Formula, Symmetry, System, Functional, Remark, Result, experiment
As1 Ga2 Sb1, P-4m2, at the lattice parameters of In2AsSb, DFT-PBEsol, doubtful, Poisson's ratio (Hill) 0.068, -
3C-carborundum, -, -, PBEsol+D3, -, Poisson's ratio (Hill) 0.174; empirically predicted hardness HV 28.34 GPa; polycrystalline longitudinal elastic wave velocity vl 12.15 km s⁻¹; transverse sound velocity vt of the polycrystalline aggregate 7.635 km s⁻¹; θD from the mean sound velocity 1149 K, "Poisson's ratio 0.14 (3C (β)), microindentation hardness 2500 kgf/mm², or 24.52 GPa (β, cubic), longitudinal speed of sound 11.2 km/s (cubic), Debye temperature 1200 K (3C, 300 K); SiC (phase not stated): transverse speed of sound 7220 m/s (ceramic, sintered, high density plate, ultrasound)"
carbon, Fd-3m, -, WC, -, Poisson's ratio (Hill) 0.074; empirically predicted hardness HV 77.03 GPa; polycrystalline longitudinal elastic wave velocity vl 17.88 km s⁻¹; transverse sound velocity vt of the polycrystalline aggregate 12.13 km s⁻¹; θD from the mean sound velocity 2198 K, "Poisson's ratio 0.07 (diamond, 298 K), microindentation hardness 100 GPa (diamond), longitudinal speed of sound 18350 m/s, or 18.35 km/s (diamond, 293 K), transverse speed of sound 12.31 km/s (cubic, 298 K, quasi-isotropic), Debye temperature 1860 K (diamond, 3-layer polytype, calorimetric, fitted where Cm = half of 3R)"
cubic BaTiO3, Pm-3m, -, PW91, -, Poisson's ratio (Hill) 0.234; polycrystalline longitudinal elastic wave velocity vl 7.212 km s⁻¹; transverse sound velocity vt of the polycrystalline aggregate 4.247 km s⁻¹; θD from the mean sound velocity 595.6 K, "BaTiO3 (P4mm): Poisson's ratio 0.31 (ceramic, density 5.5 g/cm3), longitudinal speed of sound 5.65 km/s (293 K, sample density 5.5 g/cm3), transverse speed of sound 3.16 km/s (ceramic, poled, 90° cut to poling axis)"
cubic lead zirconium oxide, -, -, DFT-r2SCAN, -, Poisson's ratio (Hill) 0.286; polycrystalline longitudinal elastic wave velocity vl 5.971 km s⁻¹; transverse sound velocity vt of the polycrystalline aggregate 3.268 km s⁻¹; θD from the mean sound velocity 446.7 K, -
cubic calcium titanium trioxide, -, -, DFT-PBE, -, Poisson's ratio (Hill) 0.253; polycrystalline longitudinal elastic wave velocity vl 9.031 km s⁻¹; transverse sound velocity vt of the polycrystalline aggregate 5.190 km s⁻¹; θD from the mean sound velocity 755.9 K, "CaTiO3 (Pnma): Debye temperature 750 K; CaTiO3 (perovskite, Pnma): Poisson's ratio 0.25, longitudinal speed of sound 8.84 km/s (isotropic aggregate), transverse speed of sound 5.07 km/s (isotropic aggregate value)"
B1 potassium fluoride, -, -, PW91, -, Poisson's ratio (Hill) 0.249; polycrystalline longitudinal elastic wave velocity vl 4.685 km s⁻¹; transverse sound velocity vt of the polycrystalline aggregate 2.708 km s⁻¹; θD from the mean sound velocity 331.3 K, "Poisson's ratio 0.275 (isotropic average of measured elastic constants), longitudinal speed of sound 4.651 km/s (rock salt, 298 K, Hill average of single-crystal constants, ultrasonic pulse), transverse speed of sound 2.587 km/s (298 K), Debye temperature 328 K (NaCl structure, 298 K, from elastic constants)"
Pt1 Sn1 Zr1, F-43m, -, MS2, -, Poisson's ratio (Hill) 0.294; polycrystalline longitudinal elastic wave velocity vl 4.840 km s⁻¹; transverse sound velocity vt of the polycrystalline aggregate 2.613 km s⁻¹; θD from the mean sound velocity 313.6 K, -
cubic Laves phase ZrZn2, -, -, DFT-r2SCAN, -, Poisson's ratio (Hill) 0.271; polycrystalline longitudinal elastic wave velocity vl 5.119 km s⁻¹; transverse sound velocity vt of the polycrystalline aggregate 2.871 km s⁻¹; θD from the mean sound velocity 373.6 K, "Debye temperature 327 K (cubic Laves, MgCu2 type, calorimetric, low-temperature heat capacity)"
diamond cubic Si, Fd-3m, -, DFT (LDA), -, Poisson's ratio (Hill) 0.233; empirically predicted hardness HV 9.411 GPa; polycrystalline longitudinal elastic wave velocity vl 8.723 km s⁻¹; transverse sound velocity vt of the polycrystalline aggregate 5.147 km s⁻¹; θD from the mean sound velocity 627.4 K, "Poisson's ratio 0.27 (298 K), microindentation hardness 1100 kgf/mm² (293 K, as cast), longitudinal speed of sound 9.1 km/s, transverse speed of sound 5420 m/s (average value), Debye temperature 645 K (single crystal, 280 K)"
Ca3 O4 Ta1, Pm-3m, at the lattice parameters of Ca3VO4, DFT-PBEsol, -, Poisson's ratio (Hill) 0.254; polycrystalline longitudinal elastic wave velocity vl 6.520 km s⁻¹; transverse sound velocity vt of the polycrystalline aggregate 3.746 km s⁻¹; θD from the mean sound velocity 535.3 K, -
zinc-blende cadmium(II) telluride, -, at the lattice parameters of HgTe, DFT-r2SCAN, -, Poisson's ratio (Hill) 0.338; polycrystalline longitudinal elastic wave velocity vl 3.210 km s⁻¹; transverse sound velocity vt of the polycrystalline aggregate 1.588 km s⁻¹; θD from the mean sound velocity 161.5 K, "unstrained CdTe (F-43m): Poisson's ratio 0.4, Debye temperature 158 K; unstrained CdTe (zincblende, F-43m): longitudinal speed of sound 3.4 km/s (300 K), transverse speed of sound 1.7 km/s (300 K)"
Ga1 In3 P4, P-43m, -, AM05, -, Poisson's ratio (Hill) 0.274; empirically predicted hardness HV 5.429 GPa; polycrystalline longitudinal elastic wave velocity vl 5.026 km s⁻¹; transverse sound velocity vt of the polycrystalline aggregate 2.805 km s⁻¹; θD from the mean sound velocity 320.4 K, -
zirconium(IV) carbide, Fm-3m, at the lattice parameters of TaC, DFT-PBE, doubtful, Poisson's ratio (Hill) 0.262; polycrystalline longitudinal elastic wave velocity vl 9.534 km s⁻¹, "unstrained ZrC (face-centred cubic, Fm-3m): Poisson's ratio 0.2"
Ag3 Pt1, Pm-3m, -, DFT-PBEsol, doubtful, Poisson's ratio (Hill) 0.378; polycrystalline longitudinal elastic wave velocity vl 3.937 km s⁻¹, -
c-zirconium oxide, -, -, DFT-PBE, -, Poisson's ratio (Hill) 0.310; polycrystalline longitudinal elastic wave velocity vl 7.817 km s⁻¹; transverse sound velocity vt of the polycrystalline aggregate 4.105 km s⁻¹; θD from the mean sound velocity 611.3 K, "Poisson's ratio 0.31 (cubic, 298 K); ZrO2 (phase not stated): longitudinal speed of sound 7020 m/s (ceramic, sample density 5.70 g/cm3), transverse speed of sound 3660 m/s (ceramic, sample density 5.70 g/cm3)"
zinc-blende gallium bismide, -, -, PBE+D3, -, Poisson's ratio (Hill) 0.278; polycrystalline longitudinal elastic wave velocity vl 3.135 km s⁻¹; transverse sound velocity vt of the polycrystalline aggregate 1.740 km s⁻¹; θD from the mean sound velocity 180.0 K, -
GaB3P4, P-43m, -, DFT-PBEsol, -, Poisson's ratio (Hill) 0.182; empirically predicted hardness HV 16.98 GPa; polycrystalline longitudinal elastic wave velocity vl 9.120 km s⁻¹; transverse sound velocity vt of the polycrystalline aggregate 5.687 km s⁻¹; θD from the mean sound velocity 783.5 K, -
Nowotny–Juza lithium zinc arsenide, -, -, rSCAN, -, Poisson's ratio (Hill) 0.194; polycrystalline longitudinal elastic wave velocity vl 5.097 km s⁻¹; transverse sound velocity vt of the polycrystalline aggregate 3.140 km s⁻¹; θD from the mean sound velocity 399.7 K, -
Hf2 O6 Pb1 Sr1, Fm-3m, -, DFT-PBEsol, -, Poisson's ratio (Hill) 0.268; polycrystalline longitudinal elastic wave velocity vl 5.861 km s⁻¹; transverse sound velocity vt of the polycrystalline aggregate 3.299 km s⁻¹; θD from the mean sound velocity 455.5 K, -
L12 yttrium trialuminide, -, -, DFT-r2SCAN, -, Poisson's ratio (Hill) 0.170; polycrystalline longitudinal elastic wave velocity vl 6.848 km s⁻¹; transverse sound velocity vt of the polycrystalline aggregate 4.317 km s⁻¹; θD from the mean sound velocity 529.4 K, -
cubic gallium monophosphide, -, -, DFT (LDA), -, Poisson's ratio (Hill) 0.241; empirically predicted hardness HV 8.517 GPa; polycrystalline longitudinal elastic wave velocity vl 6.240 km s⁻¹; transverse sound velocity vt of the polycrystalline aggregate 3.647 km s⁻¹; θD from the mean sound velocity 445.7 K, "Poisson's ratio 0.31 (single crystal), Knoop hardness 964 kgf/mm² (zincblende), longitudinal speed of sound 6.32 km/s (298 K), transverse speed of sound 3.75 km/s, Debye temperature 445 K (cubic, 300 K)"